Computed values

Mo3Pt5 (space group Pmm2), +2.4% uniaxial strain along [100] by r2SCAN meta-GGA → cell volume per atom 15.4 Å^3/atom
ZnP2 (space group Pna21) by PET-MAD-S 1.6 (machine-learned potential) → B0 71 GPa; vs experiment: ZnP2 (P43212): bulk modulus = 63.6 GPa (by ultrasound, on a single crystal)
Ta4CrW3N4 (space group #107), (001) plane strained biaxially by +3% by HISS → calculated E_gap 0.00 eV
LaPtSbO6 (space group #162) by r2SCAN+rVV10 (remark: doubtful: it includes the strain energy of another functional's geometry) → total energy with respect to the P312-ordered phase 54.12 meV/atom
Mo4SeTe7 (space group #156), (0001) plane strained biaxially by -3.6% by PBE0@PBE → calculated direct gap Eg,dir 1.977 eV
Rh3Ni2 (space group #166) by SevenNet-l3i5 (machine-learned potential) → wavenumber of the lowest-lying optical phonon at the Brillouin zone centre (negative if imaginary) 64.40 1/cm
MoRu6 (space group #12) by GFN1-xTB (tight binding) → cell volume per atom 14.9 Å^3/atom
SrFeBi2O6 (space group #146), FM configuration by DFT (PBEsol) → a-axis lattice constant 5.762 Å, unit-cell parameter c 15.12 Å, crystallographic density Dx 7.534 g/cm^3, average nearest-neighbor distance 2.125 Å
CsVSe2 (space group #15), ferromagnetic (110) planes stacked antiferromagnetically by DFT (PBEsol) → magnetization M 0.00 μB per atom
γ-MoC (space group P-6m2) by r2SCAN meta-GGA → B0 364 GPa
V6SnPb (space group #200) by MS-PBEl → E_form 0.00 eV/atom
YPd2Zn3 (space group #191) by DFT (PBEsol) → single-crystal elastic constant C33 214.1 GPa, single-crystal elastic constant C44 47.62 GPa, Poisson's ratio νH in the Hill approximation 0.325, polycrystalline longitudinal elastic wave velocity vl 4.720 km/s, shear sound speed (polycrystalline) 2.404 km/s, elastic-constant Debye temperature TD 314.6 K
U2Ir2Ga (space group #127) by DFT (PBEsol) → a-axis lattice constant 7.351 Å, unit-cell parameter c 3.537 Å, crystallographic density Dx 16.16 g/cm^3, average nearest-neighbor distance 2.706 Å
Cd4SnSe5 (space group #139), same cell size and shape as Cd4SnS5 by r2SCAN meta-GGA → average nearest-neighbor distance 2.729 Å, ⟨dNN⟩ (Se site, 6-fold coordination) 2.766 Å
CuCd2ScTe4 (space group I-42m) by DFT (PBEsol) → single-crystal elastic constant C13 41.67 GPa, single-crystal elastic constant C33 53.91 GPa, single-crystal elastic constant C44 14.90 GPa, Poisson's ratio νH in the Hill approximation 0.390, polycrystalline longitudinal elastic wave velocity vl 3.331 km/s, shear sound speed (polycrystalline) 1.412 km/s
AgNiF4 (space group #14), ++−− spin pattern by HSE06 hybrid DFT → maximum local spin moment 1.786 μB
UAu2Si2 (space group #129) by PBEsol+SOC (remark: not the ground state) → magnetization M 0.43 μB per atom
Sc2InSbO6 (space group #146), same cell size and shape as Sc2BiSbO6 by r2SCAN meta-GGA → calculated direct gap Eg,dir 2.397 eV
Fe3CoNi8 (space group #12) by MACE-MPA-0 (machine-learned potential) → cell volume per atom 11.2 Å^3/atom
TiSn2S3Se3 (space group #146), +2% strain along [11-20], no Poisson relaxation by HSE06+D3 → calculated E_gap 0.74 eV
Ir2I5Br (space group #8) by DFT-LDA → cell volume per atom 30.2 Å^3/atom
Ti6In2O (space group #164), starting from the P-3m1 structure by DFT (PBEsol) → E_form -0.81 eV/atom
Hg2Ge2SeO (space group #11) by HSE06 hybrid DFT → absorption edge at α = 10 μm⁻¹ 1.204 eV, reflectivity at 589 nm 56.16 %, 589 nm refractive index 4.917, optical extinction coefficient at a wavelength of 589 nm 3.139, 193 nm refractive index 1.281, optical extinction coefficient at a wavelength of 193 nm 1.782
Pb3MgS4 (space group #123), (001) plane strained biaxially by +1% by SCAN → directional harmonic mean hole mass ⟨1/mh*⟩⁻¹ 0.150 m_e, strain energy 2.082 meV/atom, mean biaxial stress (tension positive) 1.329 GPa
ZrRhAl5 (space group #123) by SCAN (remark: doubtful: it includes the strain energy of another functional's geometry) → E_form -0.73 eV/atom
ScMnGe (space group P4/nmm) by r2SCAN meta-GGA (remark: doubtful) → wavenumber of the lowest-lying optical phonon at the Brillouin zone centre (negative if imaginary) 121.6 1/cm
Ga2AlP3 (space group #8) by DFT (PBEsol) → directional harmonic mean hole mass ⟨1/mh*⟩⁻¹ 0.246 m_e
Lu3Ta2N5O2 (space group I4/mmm) by r2SCAN meta-GGA → electron effective mass 0.17 m_e
SiBi4Te7 (space group P-3m1), at 2 GPa by BEEF-vdW → cell volume per atom 33.0 Å^3/atom
SrRuFeO6 (space group #163) by r2SCAN meta-GGA → cell volume per atom 13.1 Å^3/atom
PbMgYTaO6 (space group #216) by DFT (PBEsol) → cell volume per atom 12.3 Å^3/atom
Cd2Mg6S5Te3 (space group #156) by PET-MAD-S 1.6 (machine-learned potential) (remark: without LO-TO splitting) → maximum zone-center phonon frequency (no LO-TO splitting) 384 1/cm